Simulation summary

orthorhombic CuRuRhNiAl4 [Pmm2, No. 25], 1:1 superlattice | PET-OMat-S (machine-learned potential) | volume 13 A^3/atom
trigonal WVSeSTe2 [P3m1, No. 156], 1:1 superlattice | PBE+D3(BJ) | volume 21 A^3/atom
WMoSe4 [P-6m2] | PBE+D3(BJ) | volume 20 A^3/atom
Sn2Pb2S2SeTe [Pm], 2 + 2 superlattice | PET-OMAD-S (machine-learned potential) | volume 28 A^3/atom
rhombohedral NaLiNb2O6 [R3, No. 146] | MACE-MPA-0+D3(BJ) (machine-learned potential) | volume 12 A^3/atom
monoclinic In3GaAl2Sb3As3 [Pm, No. 6], 2:2 superlattice | MACE-MPA-0 (machine-learned potential) | volume 29 A^3/atom
monoclinic CoPtNi2 [P2/m, No. 10] | PET-OMat-S (machine-learned potential) | volume 12 A^3/atom
orthorhombic TiGaAl2Sb2As2 [Pmm2, No. 25], 4:4 superlattice | rVV10 | volume 27 A^3/atom
tetragonal Zn2Cd2S2TeSe [P-42_1m, No. 113], 2:2 superlattice | Stillinger-Weber (force field) | volume 25 A^3/atom
tetragonal CoNiSi4 [P4/mmm, No. 123], 1:1 superlattice | GFN1-xTB (tight binding) | volume 14 A^3/atom
WMoP2SbAs [Cm], 1 + 1 superlattice | r2SCAN | volume 17 A^3/atom
YAl2N3 [P-3m1] | PET-OMAD-S (machine-learned potential) | volume 10 A^3/atom
Sr2SeS [P4/nmm], 2 + 2 superlattice | PBE | volume 30 A^3/atom
tetragonal ordered Sn0.75Si0.125Ge0.125 [P-4m2, No. 115], 3:3 superlattice | PET-MAD-S 1.6 (machine-learned potential) | volume 32 A^3/atom
tetragonal AlInGaSb3 [P-4m2, No. 115], 1:1 superlattice | MACE-MPA-0 (machine-learned potential) | volume 32 A^3/atom
CuPt-ordered Ga0.5Al0.5As | PBE | volume 24 A^3/atom
orthorhombic Ti4Si2PbGe [Pmmm, No. 47], 1:1 superlattice | PBE (remark: doubtful: the cell's symmetry or starting geometry may have kept it from a lower structure) | volume 17 A^3/atom
WMoSe2S2 [P-6m2], 2 + 2 superlattice | PBE+D3(BJ) | volume 19 A^3/atom
CuAu-ordered In0.5Ga0.5Sb, 1:1 superlattice | optB86b-vdW | volume 32 A^3/atom
orthorhombic ordered CuCl0.5Br0.5 [Pmc2_1, No. 26] | PET-OMat-S (machine-learned potential) | volume 21 A^3/atom
SiC3 [P-4m2] | r2SCAN | volume 8 A^3/atom
orthorhombic Na2TaNbO6 [Pmm2, No. 25], 1:1 superlattice | SevenNet-0+D3(BJ) (machine-learned potential) | volume 13 A^3/atom
tetragonal Mn2FeCoPt2Ni2 [P4mm, No. 99], 1:1 superlattice | SevenNet-l3i5 (machine-learned potential) (remark: doubtful: it relaxed to a cell whose proportions differ from the given one's by over 8%) | volume 12 A^3/atom
trigonal EuSrAg2As2 [P-3m1, No. 164] | PET-OMat-S (machine-learned potential) | volume 25 A^3/atom
CdMnS2 [P3m1] | SevenNet-0 (machine-learned potential) | volume 24 A^3/atom
InGaAlAs2Sb [Pmn21], 2 + 2 superlattice | PBE | volume 28 A^3/atom
cubic Tl2TeCl6 [Fm-3m, No. 225] | r2SCAN | volume 29 A^3/atom; vs measured: volume = 28.68 Å³/atom (diffraction)
Ta2CN [P-6m2], 2 + 2 superlattice | PBE | volume 11 A^3/atom
orthorhombic CdHgSeTe [Pmm2, No. 25] | PBEsol | volume 31 A^3/atom
trigonal LiAg [P-3m1, No. 164], 3:3 superlattice | PET-OMat-S (machine-learned potential) | volume 18 A^3/atom; vs measured: LiAg (Pm-3m): volume = 15.90 Å³/atom (diffraction)
monoclinic ScGaInN3 [Pc, No. 7], 2:2 superlattice | SevenNet-l3i5+D3(BJ) (machine-learned potential) | volume 14 A^3/atom
orthorhombic NbCoPtAl [Pmmm, No. 47] | r2SCAN | volume 14 A^3/atom